DFT results

## ordered Mg0.75Cd0.25 (space group Pm-3m, no. 221)
r2SCAN+rVV10+SOC results
atomic volume: 21.4 Å³ per atom

## Mn2FeGa (space group F-43m, no. 216), -3% (001) biaxial strain, out-of-plane dimension fixed
LDA results
remark: doubtful
magnetic moment: 0.29 μ_B/atom
experiment: unstrained Mn2FeGa (tetragonal Heusler (D0_22-type), I4/mmm): saturation moment per atom 0.1775 μB (5 K, magnetometry)

## Y2CoRu3P4 (space group C222), +2% biaxial strain in the (001) plane, other dimensions held
PET-OMat-S (machine-learned potential) results
strain energy per atom: 12.29 meV per atom
average of the two in-plane principal stresses (tension taken as positive): 5.912 GPa

## Pt3Cd (space group P4/mmm, no. 123)
HSE06 results
remark: without LO-TO splitting
ω_max(Γ): 180 1/cm

## MgYIr2Ga2 (space group P-3m1, no. 164), -1% (0001) biaxial strain
HSE06 results
atomic volume: 17.3 Å³ per atom

## CdAg3 (space group P-6m2)
MS-PBEl results
atomic volume: 18.0 Å³ per atom

## Sr2NbO4 (space group I4/mmm, no. 139), at 5 gigapascals
r2SCAN results
DOS within ~0.2 eV of EF: 0.396 states/eV per atom

## Ti3NbCN3 (space group P4/mmm)
PBEsol results
ΔEf: -1.54 eV atom⁻¹

## V3WSi2 (space group Fmm2, no. 42)
r2SCAN results
theoretical density: 8.081 g/cm³
average distance from each atom to its closest neighbor: 2.463 Å
cell length a: 4.843 Å
lattice constant b: 8.178 Å
lattice constant c: 8.152 Å
avg. NN distance at the V site (15 neighbors): 2.844 Å

## defect stannite zinc indium selenide (space group I-42m, no. 121)
N12 results
remark: doubtful
average high-frequency dielectric constant: 7.497
polarization-averaged long-wavelength refractive index: 2.738
experiment: ZnIn2Se4 (I-4): electronic permittivity 6.84 (film, nanostructure, transmittance and reflectance)

## NbPdGe (space group I4mm, no. 107)
HSE06 results
theoretical bandgap energy: 0.00 eV

## ordered CdSe0.25Te0.75 (space group Pm, no. 6), -1% (001) biaxial strain
PET-OMAD-S (machine-learned potential) results
strain energy per atom: 1.191 meV per atom
average of the two in-plane principal stresses (tension taken as positive): -0.590 GPa

## calcium peroxide (CaO2) (space group Cmcm, no. 63)
r2SCAN results
theoretical direct band gap: 3.353 eV

## ordered Rb0.8Li0.2I (space group R-3m, no. 166)
PBEsol results
Voigt–Reuss–Hill shear modulus: 4.02 GPa
Hill-averaged Young's modulus: 10.89 GPa
elastic stiffness constant C11: 14.65 GPa
elastic stiffness constant C12: 10.73 GPa
elastic stiffness constant C13: 10.76 GPa

## VMn2 (space group I4/mmm)
BEEF-vdW results
lowest zone-center optical phonon frequency (negative if imaginary): 181.4 1/cm

## lanthanum fluorosulfide (LaSF) (space group P-6m2, no. 187)
r2SCAN results
lowest zone-center optical phonon frequency (negative if imaginary): 131.2 1/cm
average κL at 300 K: 6.966 W/(m·K)
κL (⊥ c, 300 K): 6.974 W/(m·K)
c-axis lattice thermal conductivity at 300 K: 6.950 W/(m·K)
average lattice thermal conductivity of the isotopically pure crystal at 300 K: 6.973 W/(m·K)

## zinc-blende ZnS, -2% [001] uniaxial strain
PBEsol results
remark: without LO-TO splitting
ω_max(Γ): 284 1/cm
experiment: unstrained ZnS (F-43m): highest zone-centre phonon 276.9 cm⁻¹ (inelastic neutron scattering at room temperature)

## KGaGeSe2S2 (space group C2, no. 5)
PBEsol results
K0: 20 GPa

## vacancy-ordered double perovskite Rb2SnCl6 (space group Fm-3m), +1% uniaxial strain along [001]
r2SCAN results
atomic volume: 29.4 Å³ per atom
experiment: unstrained Rb2SnCl6 (Fm-3m): volume 28.94 Å³/atom (diffraction)

## NaTlCu2Te2 (space group P-3m1, no. 164)
WC results
ΔEf: -0.29 eV atom⁻¹

## NaRhTe2 (space group R-3m, no. 166)
TM results
ΔEf: -0.57 eV atom⁻¹

## GeSi3 (space group P-4m2), +1.5% shear strain between [100] and [001]
MN15 results
theoretical direct band gap: 2.364 eV

## ordered Cs1.5Rb0.5AuAs (space group Pm, no. 6), at the lattice parameters of Cs3RbAu2Sb2
HSE06 results
theoretical direct band gap: 1.061 eV

## NaCuF2 (space group P6_3/mmc, no. 194)
PBEsol results
theoretical bandgap energy: 0.00 eV